MACE-MPA-0 (machine-learned potential) predicts that Rb2NiO2 (I4/mmm) has a modulus of rigidity (Hill average) of 15.99 GPa, a Young's modulus (Voigt–Reuss–Hill average) of 40.09 GPa, a C11 of 35.08 GPa, a C12 of 14.42 GPa, a C13 of 17.17 GPa and a C33 of 103.2 GPa.
PET-OMat-S (machine-learned potential) gives ordered In0.875Al0.125P0.375Sb0.625 (P3m1) a modulus of rigidity (Hill average) of 19.33 GPa, a Young's modulus (Voigt–Reuss–Hill average) of 50.38 GPa, a C11 of 67.64 GPa, a C12 of 31.47 GPa, a C13 of 24.85 GPa and a C33 of 87.20 GPa.
In experiments on MgO (periclase, Fm-3m), the shear modulus is 131 GPa (298 K, isotropic aggregate (VRH)). In experiments on unstrained MgO (cubic, Fm-3m), the Young's modulus is 300 GPa (polycrystal, 293 K). DFT-PBE predicts that MgO (magnesium oxide) (P63mc) (on the lattice of ZnO) has a modulus of rigidity (Hill average) of 48.75 GPa, a Young's modulus (Voigt–Reuss–Hill average) of 127.7 GPa, a C11 of 183.3 GPa, a C12 of 93.96 GPa and a C13 of 62.76 GPa.
PET-MAD-S 1.6 (machine-learned potential) predicts that GaAl3In2N6 (P3m1) has a modulus of rigidity (Hill average) of 90.02 GPa, a Young's modulus (Voigt–Reuss–Hill average) of 231.3 GPa, a C11 of 306.7 GPa, a C12 of 119.9 GPa, a C13 of 101.3 GPa and a C33 of 355.4 GPa.
DFT-PBEsol gives BaSr2Hf3O9 (P4/mmm) a modulus of rigidity (Hill average) of 105.9 GPa, a Young's modulus (Voigt–Reuss–Hill average) of 264.5 GPa, a C11 of 366.6 GPa, a C12 of 80.36 GPa and a C13 of 78.94 GPa.
DFT-r2SCAN gives InGaO3 (P63/mmc) a modulus of rigidity (Hill average) of 83.00 GPa, a Young's modulus (Voigt–Reuss–Hill average) of 218.4 GPa, a C11 of 298.2 GPa, a C12 of 161.9 GPa and a C13 of 140.8 GPa.
DFT-PBE gives Mg3CdS3Se (Amm2) a modulus of rigidity (Hill average) of 18.19 GPa, a Young's modulus (Voigt–Reuss–Hill average) of 48.85 GPa, a Poisson's ratio (Hill) of 0.343, a polycrystalline longitudinal sound velocity of 5.007 km/s and a transverse elastic wave velocity in the polycrystal of 2.451 km/s.
In the lab, Na0.5K0.5NbO3 (alloy, Amm2) shows a Young's modulus of 102 GPa (298 K, poled ceramic, constant field). In the lab, Na0.5K0.5NbO3 (alloy, Amm2) shows a shear modulus of 47.2 GPa (resonant ultrasound spectroscopy). SevenNet-l3i5 (machine-learned potential) gives ordered Na0.5K0.5NbO3 (R3) a modulus of rigidity (Hill average) of 22.16 GPa, a Young's modulus (Voigt–Reuss–Hill average) of 62.16 GPa, a C11 of 185.4 GPa, a C12 of 76.90 GPa, a C13 of 62.19 GPa and a C33 of 182.8 GPa.